First-principles data

Within DFT-r2SCAN, AuSn<sub>5</sub>As<sub>4</sub> (space group I4/mmm) is found to have an average volume of gold atoms by Bader partitioning of 26.3 Å³, an average volume of tin atoms by Bader partitioning of 21.6 Å³ and an average volume of arsenic atoms by Bader partitioning of 25.5 Å³. Within r2SCAN+rVV10, LiPtI<sub>4</sub> (space group P2<sub>1</sub>/c) is found to have an average partial charge on lithium by Bader partitioning of 0.90 e, an average partial charge on platinum by Bader partitioning of 0.12 e and an average partial charge on iodine by Bader partitioning of -0.25 e. Within GW (G0W0@r2SCAN), ordered Mg<sub>0.75</sub>Cd<sub>0.25</sub>Te (space group P-4m2) is found to have a computed energy gap of 3.39 eV. Measurements on Mg0.75Cd0.25Te (alloy, F-43m) find a band gap of 2.8 eV (film). Within r2SCAN+rVV10, Li<sub>2</sub>Mg(SeO<sub>3</sub>)<sub>2</sub> (space group P-3) is found to have an E<sub>f</sub> of -1.74 eV/atom. AsSe<sub>2</sub> (space group C2) was studied in r2SCAN+rVV10, where its hole DOS effective mass equals 1.3 m_0, its N<sub>v</sub> at room temperature equals 3.5e+19 cm⁻³ and its splitting of the top two valence bands equals 0.05 eV. Li<sub>2</sub>CuSiO<sub>4</sub> (space group I-42m) was studied in DFT-r2SCAN, where its V/N equals 10.0 Å³ per atom. Within r2SCAN shifted to the HSE06 gap, CaZnTi<sub>2</sub>O<sub>6</sub> (space group C2/c) is found to have a refractive index in the long-wavelength limit of 1.92, a high-frequency relative permittivity of 3.69, a RI at 589 nm of 1.96, a birefringence Δn at long wavelengths of 0.040, a 589 nm birefringence of 0.042 and an Abbe coefficient of 32. Rb<sub>3</sub>TiCl<sub>4</sub>F<sub>2</sub> (space group I4/mmm) was studied in r2SCAN+U+rVV10, where its average volume of rubidium atoms by Bader partitioning equals 29.2 Å³, its average volume of titanium atoms by Bader partitioning equals 8.9 Å³, its average volume of chlorine atoms by Bader partitioning equals 35.2 Å³ and its average volume of fluorine atoms by Bader partitioning equals 18.7 Å³. Within DFT-HSE06, Co<sub>2</sub>FeSi (space group P4/mmm) is found to have a computed energy gap of 0.00 eV. Li<sub>4</sub>(OH)<sub>3</sub>Cl (space group P2<sub>1</sub>/m) was studied in DFT-r2SCAN, where its C<sub>44</sub> equals 8.3 GPa, its C<sub>55</sub> equals 9.3 GPa, its C<sub>66</sub> equals 16.7 GPa, its C<sub>15</sub> equals 6.9 GPa, its C<sub>25</sub> equals 2.6 GPa and its C<sub>35</sub> equals 7.0 GPa. LiTlCuBr<sub>4</sub> (space group P-1) was studied in r2SCAN+U+rVV10, where its principal component of the electric field gradient at the copper site equals -10.5 ×10²¹ V/m², its copper electric field gradient (EFG) asymmetry parameter equals 0.36, its magnitude of the Cu quadrupole coupling constant equals 55.7 MHz and its highest Cu NQR frequency equals 28.4 MHz. MgMnAu<sub>2</sub> (space group P4/mmm) was studied in DFT-r2SCAN, where its perceptual lightness L* equals 84, its a* equals -3, its CIELAB yellow-blue coordinate b* equals 1 and its C* equals 3. LaNpN<sub>2</sub>Te (space group Cmcm) was studied in DFT-r2SCAN, where its modulus of the Np atomic spin moment with SO coupling equals 1.80 μ_B, its modulus of the N atomic spin moment with SO coupling equals 0.14 μ_B and its net spin magnetic moment including spin–orbit interaction equals 1.90 μB per formula unit. BaPTe<sub>3</sub> (space group P2<sub>1</sub>/c) was studied in r2SCAN+rVV10, where its formation energy relative to the convex hull equals 16 meV atom⁻¹, its atomization energy per atom equals 3.52 eV/atom, its density equals 5.23 g/cm3 and its E<sub>form</sub> (SOC) equals -0.856 eV/atom. Within DFT-r2SCAN, Y2ScAl3 (space group P4/mmm) is found to have a V/N of 22.0 Å³ per atom. Within r2SCAN+rVV10, Ca2LaCBi (space group P4/mmm) is found to have an ε<sub>1</sub> at 633 nm of 10 and an imaginary relative permittivity (2nk) at 633 nm of 7.4. Within DFT-r2SCAN, Ir<sub>4</sub>Zn<sub>2</sub>InSn (space group P4/mmm) is found to have an ε<sub>2</sub>^inter(0.5 eV) of 13, an ε<sub>2</sub>^inter(0.75 eV) of 18, an ε<sub>2</sub>^inter(1 eV) of 25, an ε<sub>2</sub>^inter(1.25 eV) of 24, an ε<sub>2</sub>^inter(1.5 eV) of 21 and an ε<sub>2</sub>^inter(2 eV) of 17. iron(III) titanate (space group Cmc2<sub>1</sub>) was studied in r2SCAN+U shifted to the HSE06 gap, where its refractive index in the long-wavelength limit equals 2.21, its high-frequency relative permittivity equals 4.89, its RI at 589 nm equals 2.31, its birefringence Δn at long wavelengths equals 0.073, its 589 nm birefringence equals 0.085 and its Abbe coefficient equals 16. Measurements on Fe2TiO5 (pseudobrookite, Cmcm) find a refractive index of 2.39 (at 589 nm). Within DFT-r2SCAN, KTl (space group Cmce) is found to have an n-type DOS effective mass of 1.0 m_0, a conduction-band effective DOS at room temperature of 2.7e+19 cm⁻³, a spacing of the two lowest CBs of 0.00 eV, a valence-band hole effective mass of 0.99 m_0, a hole DOS effective mass of 2.2 m_0 and a N<sub>v</sub> at room temperature of 8.2e+19 cm⁻³. scandium orthoniobate (space group C2/c) was studied in DFT-r2SCAN, where its effective mass of electrons at an angle of 12° to the crystallographic c axis equals 1.2 m_0, its electron effective mass at 12° from the normal to the bc plane equals 1.6 m_0 and its effective electron mass in the b direction equals 10 m_0. Within DFT-r2SCAN, Y4AuC2S (space group P-6m2) is found to have an ε<sub>2</sub>^inter(0.5 eV) of 3.9, an ε<sub>2</sub>^inter(0.75 eV) of 6.6, an ε<sub>2</sub>^inter(1 eV) of 5.7, an ε<sub>2</sub>^inter(1.25 eV) of 3.9, an ε<sub>2</sub>^inter(1.5 eV) of 11 and an ε<sub>2</sub>^inter(2 eV) of 11. Within DFT-r2SCAN, CaLa<sub>3</sub>Rh<sub>4</sub>O<sub>12</sub> (space group Pm) is found to have an O 2p PDOS per atom integrated over occupied states of 4.8 and an occupied O 2p band centre relative to E<sub>F</sub> of -3.72 eV. Within DFT-r2SCAN, Ni<sub>4</sub>AuGa<sub>3</sub> (space group P4/mmm) is found to have an average volume of nickel atoms by Bader partitioning of 11.6 Å³, an average volume of gold atoms by Bader partitioning of 18.1 Å³ and an average volume of gallium atoms by Bader partitioning of 11.7 Å³. Ta<sub>4</sub>Nb<sub>4</sub>Ru (space group I4/mmm) was studied in DFT-r2SCAN, where its magnitude of the Nb quadrupole coupling constant equals 15.8 MHz, its highest Nb NQR frequency equals 2.63 MHz, its principal component of the electric field gradient at the ruthenium site equals 7.96 ×10²¹ V/m², its ruthenium electric field gradient (EFG) asymmetry parameter equals 0.00, its magnitude of the Ru quadrupole coupling constant equals 88.5 MHz and its highest Ru NQR frequency equals 26.6 MHz. Within DFT-r2SCAN, the 119Sn Mössbauer spectrum of Mg3Ni2Sn2 (space group R-3m) is found to have a chemical isomer shift of tin relative to SnO<sub>2</sub> or CaSnO<sub>3</sub> of 1.75 mm/s, a Sn quadrupole splitting of -2.00 mm/s, a principal component of the electric field gradient at the tin site of 24.2 ×10²¹ V/m² and a tin electric field gradient (EFG) asymmetry parameter of 0.00. Within DFT-r2SCAN, Hf3CuO (space group Cmcm) is found to have an average volume of hafnium atoms by Bader partitioning of 16.1 Å³, an average volume of copper atoms by Bader partitioning of 20.2 Å³ and an average volume of oxygen atoms by Bader partitioning of 10.2 Å³. Within DFT-r2SCAN, TiTaN (space group P4/mmm) is found to have a DOS at E<sub>F</sub> with SOC of 0.32 per eV per atom and a cohesive energy with SOC of 6.87 eV/atom. BaAuGa<sub>2</sub>Sn (space group I4mm) was studied in DFT-r2SCAN, where its average volume of barium atoms by Bader partitioning equals 26.9 Å³, its average volume of gold atoms by Bader partitioning equals 27.9 Å³, its average volume of gallium atoms by Bader partitioning equals 19.8 Å³ and its average volume of tin atoms by Bader partitioning equals 29.3 Å³. Within r2SCAN+rVV10, CaBi (space group P63/mmc) is found to have an average partial charge on calcium by Bader partitioning of 1.40 e and an average partial charge on bismuth by Bader partitioning of -1.40 e. Within DFT-r2SCAN, ScTaRu<sub>2</sub> (space group Pmma) is found to have an average volume of scandium atoms by Bader partitioning of 9.8 Å³, an average volume of tantalum atoms by Bader partitioning of 13.4 Å³ and an average volume of ruthenium atoms by Bader partitioning of 20.4 Å³. Na<sub>5</sub>Ti<sub>2</sub>Si<sub>2</sub>O<sub>9</sub>(PO<sub>4</sub>) (space group P-1) was studied in DFT-r2SCAN, where its C<sub>11</sub> equals 197 GPa, its C<sub>12</sub> equals 73.9 GPa, its C<sub>13</sub> equals 40.6 GPa, its C<sub>22</sub> equals 188 GPa, its C<sub>23</sub> equals 64.3 GPa and its C<sub>33</sub> equals 130 GPa. Within DFT-HSE06, Cs<sub>2</sub>VSe<sub>2</sub>S (space group C2/m) is found to have a computed energy gap of 2.05 eV.